DFT results

| Crystal | Space group | Theory | Volume [Å³ per atom] | experiment |
|---|---|---|---|---|
| Ba1 S3 Se1 | P2<sub>1</sub>/m, monoclinic | PBEsol | 25.9 | - |
| ordered Sc<sub>0.6</sub>Al<sub>0.4</sub>N | C2/m, monoclinic | PBE | 10.4 | - |
| MgZnGe4O10 | Amm2 | SevenNet-l3i5 (machine-learned potential) | 11.1 | - |
| Cd1 Ge1 S4 Zn1 | Imma, orthorhombic | RPBE+D3 | 20.5 | - |
| 15R-ZnS | R3m | PET-OMat-S+D3(BJ) (machine-learned potential) | 19.5 | volume = 19.85 Å³/atom (15-layer polytype, diffraction) |
| fluorite-type PtSn<sub>2</sub> | - | PBE | 23.4 | volume = 22.25 Å³/atom (diffraction) |
| S1 Se1 Zr1 | R3m, rhombohedral | LDA | 22.1 | - |
| Cl1 O3 Rb1 | R3m, rhombohedral | PBE | 19.6 | volume = 17.51 Å³/atom (diffraction) |
| ordered SnS<sub>0.5</sub>Se<sub>0.5</sub> | R-3m, rhombohedral | PBEsol | 25.0 | - |
| WMo4 | Fmmm | PBEsol | 15.4 | - |
| delta′-NbN | P63/mmc | PBE | 10.7 | volume = 10.55 Å³/atom (diffraction) |
| Al1 O3 Sc1 | R32, rhombohedral | LDA | 9.8 | Al1 O3 Sc1 (Pnma): volume = 9.30 Å³/atom (293 K, diffraction) |
| ordered Sn<sub>0.5</sub>Ge<sub>0.5</sub>S<sub>2</sub> | P2/m, monoclinic | PBE+D3(BJ) | 21.0 | - |
| ordered Ga<sub>0.2</sub>Al<sub>0.8</sub>Sb | Imm2, orthorhombic | PBEsol | 29.1 | - |
| trigonal Se | P3221 | revPBE+D3(BJ) | 23.3 | volume = 26.10 Å³/atom (diffraction) |
| Mg1 O2 Pb1 | P4mm, tetragonal | LDA | 15.8 | - |
| C1 Si1 | P3m1, trigonal | PBEsol | 10.8 | C1 Si1 (R3m): volume = 10.33 Å³/atom (diffraction) |
| Al3Sb2As | P3m1 | PBE | 28.0 | - |
| Cs2 Hg2 S3 Se3 Y2 | Cm, monoclinic | r2SCAN | 30.8 | - |
| B2 MgAu | Pm-3m, cubic | PBEsol | 17.3 | volume = 17.48 Å³/atom (diffraction) |
| CaCu5-type SrPt<sub>5</sub> | - | PBE | 19.1 | volume = 18.35 Å³/atom (diffraction) |
| Cs2PbCdCl6 | P4/mmm | PBEsol | 32.0 | - |
| CdMg3O4 | Cm | MACE-MPA-0+D3(BJ) (machine-learned potential) | 12.9 | - |
| Ge2 Hf1 O8 Zr1 | Pm, monoclinic | PBEsol | 11.3 | - |
| As4 Hg3 Na4 Zn1 | I-42m, tetragonal | PET-OMat-S (machine-learned potential) | 24.0 | - |
| C1 Ge7 | P-43m, cubic | PBE | 20.6 | - |
| rutile CrO2 | P42/mnm | PBEsol | 9.3 | volume = 9.50 Å³/atom (diffraction) |
| In1 N1 | F-43m, cubic | r2SCAN | 15.6 | In1 N1 (P63mc): volume = 15.39 Å³/atom (diffraction) |
| Ag1 F4 H2 Na1 | C2/m, monoclinic | PBEsol | 12.9 | - |
| InF3 | R-3m | PET-MAD-S 1.6 (machine-learned potential) | 17.6 | InF3 (R-3c): volume = 15.19 Å³/atom (diffraction) |
| B2 Co3 Ni1 | Fmm2, orthorhombic | PBEsol | 8.4 | - |
| ordered Cd<sub>0.5</sub>Mg<sub>0.5</sub>Cl<sub>2</sub> | C2/m, monoclinic | r2SCAN+D3(BJ)-ATM | 23.7 | - |